| Compound | Space group | Case | Method | Remark | Result | experimental value |
|---|---|---|---|---|---|---|
| C53 O1 | F-43m | (110) surface plane | DFT-r2SCAN | - | γ_surf 3.86 J/m² | - |
| Ga1 In1 S2 Se1 | P-3m1 | (0001) surface plane | r²SCAN+rVV10 | about 1.8 eV more on a face of like energy | ionization potential (semilocal DFT) 5.52 eV; electron affinity (semilocal DFT) 4.08 eV | - |
| SrThPt4 | F-43m | - | DFT-r2SCAN | - | total magnetic moment per atom 0.00 μ_B/atom | - |
| Al1 O3 Ta1 | Cm | (010) surface plane | DFT-r2SCAN | - | ionization potential (IP) 4.31 eV | - |
| Al1 Hf2 O8 Ta1 | P2 | - | DFT-r2SCAN | - | cell volume per atom 11.1 Å3/atom | - |
| C3 Ga1 Mo4 | P63/mmc | (0001) surface plane | DFT-r2SCAN | - | work function Φ 4.76 eV | - |
| C1 Sc2 | Fd-3m | (111) surface plane | DFT-r2SCAN | - | γ_surf 1.72 J/m² | - |
| Al6 Ge1 Mg1 N8 | P21 | - | HSEsol | - | cell volume per atom 10.5 Å3/atom | - |
| O40 Pb1 Sn4 Tc1 Ti14 | P-1 | - | DFT-r2SCAN | - | heat of formation -2.80 eV per atom | - |
| RbGdHfO4 | P-421m | - | DFT-r2SCAN | - | mass per unit volume 7.30 g/cm3; energy above the convex hull of competing phases -6 meV per atom; cohesive energy 6.54 eV per atom | - |
| S4 Te2 W3 | C2 | - | an optimally tuned hybrid (PBE-based) | - | optimally tuned short-range exact-exchange fraction 3.6 %; spread of the WF selected for tuning 4.35 Å² | - |
| half-Heusler ThNiSn | - | - | DFT-r2SCAN | - | cell volume per atom 23.5 Å3/atom | volume = 23.35 Å³/atom (diffraction) |
| La2 S1 Te2 | Cmc21 | - | r²SCAN+rVV10 | - | total magnetic moment per atom 0.00 μ_B/atom | - |
| Al8 Cu3 Ni1 | Pm-3m | H interstitial defect | DFT-r2SCAN | - | binding energy (BE) of one additional H atom -0.28 eV; effective volume of one added hydrogen atom 1.8 Å³; change in total magnetization of the cell upon insertion of one H atom 0.00 μ_B | - |
| Ag2HgGeTe2S2 | C2 | - | r²SCAN+rVV10 | - | shear elastic modulus 14 GPa; E-modulus 37 GPa | - |
| wurtzite BeTe | P63mc | - | DFT-HSE06 | - | computed Eg (direct) 3.53 eV | BeTe (zinc blende, F-43m): smallest direct gap = 4.1 eV (300 K, optical reflection) |
| Na2DyReO6 | P21/c | - | DFT-r2SCAN | 4f moments left out | total magnetic moment per atom 0.00 μ_B/atom | - |
| MgBeTe2 | Pmc21 | - | r²SCAN+rVV10 | - | total magnetic moment per atom 0.00 μ_B/atom | - |
| Gd1 Li2 N1 O3 Si1 | Cm | - | r²SCAN+U ΔSCF, scaled to measurement | - | estimated lowest 4f→5d absorption energy of Ce³⁺ 3.13 eV | - |
| C31 F96 P2 S15 | Pm | - | r²SCAN+rVV10 | - | heat of formation -1.19 eV per atom | - |
| A15 V3Pt | - | (111) surface plane | DFT-r2SCAN | - | γ_surf 2.85 J/m² | - |
| K4Ga2O3(O2)2 | P-1 | - | DFT-r2SCAN | - | total magnetic moment per atom 0.00 μ_B/atom | - |
| As4 Sc5 Se1 | Immm | - | r²SCAN+rVV10 | - | bulk modulus B0 94 GPa | - |
| O5 Ti3 | Cmcm | - | DFT-r2SCAN | - | total magnetic moment per atom 0.25 μ_B/atom | - |
| Ag1 Cl4 Nd1 | I41/a | (123) surface plane | r²SCAN+rVV10 | - | γ_surf 0.38 J/m² | - |
| Ni6 Pt5 | P1 | - | DFT-r2SCAN | - | largest local moment 0.99 μ_B; spontaneous magnetization 0.57 T; abs(P(EF)) 57 %; ferromagnetic stabilization energy relative to the lowest competing magnetic order 50 meV per magnetic atom | - |
| Al2 C1 O1 | I-42d | - | DFT-r2SCAN | - | total magnetic moment per atom 0.00 μ_B/atom | - |
| Ac2 Mg1 N4 Si1 | P21/m | - | DFT-HSE06 | - | computed VBM–CBM gap 1.79 eV | - |
| TiRuTe | F-43m | (110) surface | DFT-r2SCAN | on (110), next to Ru and Ti | ΔE‡_diss(H2*, r²SCAN) 0.18 eV; r²SCAN transition state energy for dissociative chemisorption of H2 -0.14 eV; r²SCAN co-adsorption energy of adjacent H2 fragments -1.05 eV | - |
| Cd1 P2 Sn1 | R3m | (0001) surface plane | r²SCAN+rVV10 | - | γ_surf 0.56 J/m² | - |
| La1 Lu1 Sb1 | I4/mmm | (001) surface plane | DFT-r2SCAN | - | γ_surf 0.65 J/m² | - |
| Al4 As4 Mg1 Te2 Zn1 | Pmc21 | - | DFT-r2SCAN | - | total magnetic moment per atom 0.00 μ_B/atom | - |